MACE-MPA-0 (machine-learned potential) gives cubic Cu₃Ni (space group Pm-3m, No. 221) a volume of 11.7 Å³ per atom.
DFT (r2SCAN) predicts that Si2N2O (space group Imm2) has a volume of 12.0 Å³ per atom. As measured, Si2N2O (Cmc21) has a volume of 11.81 Å³/atom (diffraction).